Computed values

- gallium arsenide (Cmc2$_{1}$): MACE-MPA-0 (machine-learned potential) volume 24 Å³ per atom; vs observed: GaAs (F-43m): volume 22.59 Å³/atom (diffraction)
- molybdenum diselenide, two-dimensional crystal, at an in-plane biaxial strain of -1%: vdW-DF2 electron affinity 4.1 eV
- CoAgAl4 (R-3m), (11-20) surface, 6.2 Å film: r²SCAN work function 4.5 eV
- ordered MnPS$_{1.5}$Te$_{1.5}$ (Cm), two-dimensional crystal, thickness 1 layer: PBE density of states within about 0.2 eV of the Fermi level 0.311 states/eV per atom, spin polarisation near the Fermi level 38.48 %, largest spin moment on one atom 4.411 μB
- ordered Hf$_{0.5}$Zr$_{0.5}$Cl$_{4}$ (P2): PBE+D3(BJ) (remark: doubtful) electron effective mass 6.75 electron masses
- sulvanite Cu3NbS4 (P-43m), neutral Nb vacancy, 32-atom cell: PBEsol net spin moment of the cell 1 μB, largest spin moment on one atom 0.095 μB
- 2H-cadmium iodide: PBE+D3(BJ) lattice constant a 4.243 Å, lattice constant c 6.819 Å, density 5.719 g/cm³, mean distance to the nearest neighbour 2.999 Å, mean spacing of the layers 6.819 Å; vs observed: a = 4.245, c = 6.864 Å (CdI2 type), density 5.67 g/cm³ (α (C6))
- ordered Zr$_{0.25}$Ti$_{0.75}$O$_{2}$ (Cmmm), neutral V$_{\mathrm{Ti}}$ (site 2 of 2), supercell size: 24 atoms, reference: pure elements: r²SCAN+D3(BJ) (remark: doubtful: it includes the strain energy of another functional's geometry) formation energy 16.4 eV
- ordered Hf$_{0.5}$Ti$_{0.5}$O$_{2}$ (P2$_{1}$), (001)-oriented surface, 15.2 Å thick: LDA+U (remark: doubtful: it includes the strain energy of another functional's geometry) surface energy 3.2 J/m²
- PbSnSTe (R3m), (11-20) surface, 6.5 Å film: r²SCAN+rVV10 (remark: doubtful: it includes the strain energy of another functional's geometry) surface energy 0.5 J/m²
- SnGe$_{3}$Si$_{8}$ (P3m1), neutral V$_{\mathrm{Ge}}$ (site 2 of 3), supercell size: 36 atoms, reference: pure elements: LDA (remark: doubtful: it includes the strain energy of another functional's geometry) formation energy 4.0 eV
- ordered Ta$_{0.75}$Nb$_{0.25}$C (P$\bar{6}$m2): LDA (remark: doubtful) density of states within about 0.4 eV of the Fermi level 0.394 states/eV per atom
- AlB2, (11-20) film, about 8 Å thick, with Mn for the outermost Al: PBEsol density of states within about 0.2 eV of the Fermi level 0.326 states/eV per atom, spin polarisation near the Fermi level -9.55 %, largest spin moment on one atom 2.239 μB
- AlNb$_{2}$C MAX phase, neutral V$_{\mathrm{Al}}$, 32 atoms/cell: r²SCAN density of states within about 0.4 eV of the Fermi level 0.430 states/eV per atom
- ZnMg$_{2}$O$_{3}$ (P$\bar{3}$m1), (10$\bar{1}$0)-oriented surface, 10.4 Å thick: PBE+D3(BJ) electron affinity 3.9 eV
- ordered Hf$_{0.5}$Zr$_{0.5}$CoNiSi$_{2}$ (C2/m): WC formation energy -0.8 eV per atom
- IrCoW$_{3}$Mo$_{3}$ (R3): PBE formation energy 0.0 eV per atom
- ordered PbSe$_{0.5}$S$_{0.5}$ (P4/mmm), (110)-oriented surface, 6.1 Å thick: LDA (remark: doubtful: it includes the strain energy of another functional's geometry) surface energy 0.2 J/m²
- TaAsP (C2/m), (110) surface, 12.3 Å film: r²SCAN calculated band gap 0.0 eV
- β-magnesium chloride, two-dimensional crystal, thickness 1 layer: LDA (remark: doubtful: it includes the strain energy of another functional's geometry) formation energy -2.1 eV per atom
- tolbachite (copper(II) chloride) (C2/m), Au$_{\mathrm{Cu}}$, 16.7% Au substitution: PBE+D3(BJ) (remark: doubtful: the k-mesh, or the interpolation on it, may be too coarse) net spin moment of the cell 4 μB
- Al$_{3}$Ga$_{4}$As$_{7}$ (P1), Te$_{\mathrm{As}}$ (site 6 of 7), substitution level 1/14: LDA (remark: doubtful) substitution energy 1.0 eV
- Bi2Sb2Se3Te3 (Pm): PET-MAD-S 1.6+D3(BJ) (machine-learned potential) volume 31 Å³ per atom
- WMo (Cmmm), (100) surface, 9.5 Å film: PBE density of states within about 0.2 eV of the Fermi level 1.031 states/eV per atom